DFT results

Crystal; Symmetry; System; Method; Remark; Result; experiment
Ga₂PBr; R3m; -; PET-OMAD-S+D3(BJ) (machine-learned potential); without LO-TO splitting; ω_max(Γ) 397 1/cm; -
MoTe2; -; sheet, +0.8% uniaxial strain in its plane, at right angles to a shortest lattice vector; CHGNet 0.3.0+D3(BJ) (machine-learned potential); without LO-TO splitting; ω_max(Γ) 252 1/cm; -
BaSrTi₂O₆; Fm-3m; -; WC; -; effective mass of electrons 0.60 m_0; -
Mn₃Cu₃AsP₂; P-62m; -; PET-OMat-S (machine-learned potential); "not the ground state; without LO-TO splitting"; ω_max(Γ) 313 1/cm; -
InScN₂; P-4m2; using the GaScN₂ cell parameters; GW (G₀W₀@PBE); -; calculated minimum direct band gap 3.438 eV; -
BiPSeTe₂; R3m; -; PBE+D3(BJ); -; "density 7.051 g/cm³; average nearest-neighbor distance 2.865 Å; unit-cell parameter a 4.048 Å; unit-cell parameter c 28.59 Å; P-site bond length averaged over the 6 nearest neighbours 2.765 Å"; -
GeSi₃O₈; P3; -1.5% biaxial strain parallel to (0001), zero out-of-plane strain; DFT-r2SCAN; -; "harmonic mean of the directional hole effective masses 1.905 m_0; E_strain 2.288 meV per atom; mean in-plane stress σ_∥ (positive = tensile) -1.158 GPa"; -
MgPbS₂; R3m; -; DFT-PBE; -; harmonic mean of the directional hole effective masses 0.790 m_0; -
KAgBr₂; P-3m1; pressurized to 3 GPa; DFT-r2SCAN; -; calculated band gap 2.98 eV; -
BePbF₄; Pnma; -; rev-vdW-DF2; -; effective mass of electrons 0.80 m_0; -
SnSiO₄; P2; -2% [010] uniaxial strain; PBEsol+D3; -; effective mass of electrons 0.46 m_0; -
In5AlAs6; P-4m2; -; PET-MAD-S 1.6 (machine-learned potential); -; "elastic constant C44 36.25 GPa; Hill-averaged Poisson ratio 0.300; empirical Vickers hardness estimate 4.013 GPa; polycrystalline longitudinal sound velocity 4.191 km s⁻¹; v_t (polycrystal) 2.238 km s⁻¹; elastic Debye temperature θ_D 246.9 K"; -
HfZr; P-6m2; -; DFT-PBE; -; "density of states within about 0.2 eV of the Fermi energy 0.906 states/eV per atom; average electron speed at the Fermi level 3.123 10⁵ m/s"; -
GeSi7; Cmm2; at 4.5 GPa; Tersoff (force field); -; lowest zone-center optical phonon frequency (negative if imaginary) 126.9 1/cm; -
CaCdBe₆S₈; P-42m; -; MACE-MPA-0 (machine-learned potential); -; "G_H 22.61 GPa; Young's modulus E in the Hill approximation 61.35 GPa; elastic constant C11 103.6 GPa; elastic constant C12 54.61 GPa; elastic constant C13 55.03 GPa; elastic constant C33 105.0 GPa"; -
willemite-II Si₃N₄; I-43d; +2% [001] uniaxial strain; DFT-PBE; -; average volume per atom 9.8 Å³/atom; unstrained Si3N4 (P63/m): volume = 10.40 Å³/atom (295 K, diffraction)